Q: What does r2SCAN give for Na3As-type K3As (P6_3/mmc, no. 194)?
A: The mean atomic volume is 37.2 Å³/atom.
Experiment gives it a volume of 36.99 Å³/atom (diffraction).

Q: What does LDA give for rhombohedral Se (R-3, no. 148) (at 8 GPa)?
A: The mean atomic volume is 19.9 Å³/atom.
Measurements on Se (R-3) at ambient pressure find a volume of 27.51 Å³/atom (diffraction).

Q: What does PET-MAD-S 1.6 (machine-learned potential) give for Ti6MoAlC4 (P-6m2, no. 187)?
A: The lowest optical phonon frequency at Γ (imaginary shown as negative) is -38.36 1/cm.

Task: estimate the optB88-vdW result for Mg3ZnIn2 (P4/mmm, no. 123).
Answer: computed band-gap energy 0.00 eV